PSi in P-3m1 by MACE-MPA-0+D3(BJ) (machine-learned potential) -> total-energy difference E − E_R-3m 1.90 meV per atom
CdMg2O6Zn3 in P3m1, +0.8% (10-10) biaxial strain by r2SCAN -> strain energy 1.232 meV per atom, ⟨σ∥⟩ (tension positive) 2.408 GPa
AsO in P-1 by rVV10 -> density of states within about 0.4 eV of the Fermi energy 0.138 states/eV per atom, ω_max(Γ) of the simulation cell 525.0 cm^-1
AgAuIn4 in P4/mmm by PET-OMat-S (machine-learned potential) (remark: without LO-TO splitting) -> highest Γ-point phonon frequency 133 cm^-1
C3GeNb3Sn in Amm2 by LDA -> density of states within about 0.2 eV of the Fermi energy 0.388 states/eV per atom
Ag2S in C2/m by rVV10 -> volume per atom 20.3 A^3/atom; vs measured: Ag2S (P21/c): volume = 18.90 Å³/atom (diffraction)
Ga2Al4N5P in P3m1 by r2SCAN -> min. optical phonon freq. at Γ (imag. as negative) 74.46 cm^-1
MgNbCo2 in P4/mmm by PBEsol -> magnetization M 0.16 μB/atom
BaAl2Ga2 in I4/mmm by PBEsol -> c-axis resistivity–mean free path product 39.59 10⁻¹⁶ Ω m²
Ti4ZnInN2 in P-6m2 by PET-MAD-S 1.6 (machine-learned potential) -> elastic modulus C44 91.97 GPa, Hill-averaged Poisson ratio 0.229, speed of sound (longitudinal, polycrystalline) 6.491 km/s, transverse sound velocity vt of the polycrystalline aggregate 3.847 km/s, Debye temperature ΘD from the average sound velocity 531.1 K
1T-MnSe2, +2.25% equibiaxial strain in (0001), other strain components zero by r²SCAN+rVV10 -> min. optical phonon freq. at Γ (imag. as negative) 136.2 cm^-1
Nb2AlN in R-3m by PBEsol -> Debye temperature ΘD from the average sound velocity 307.4 K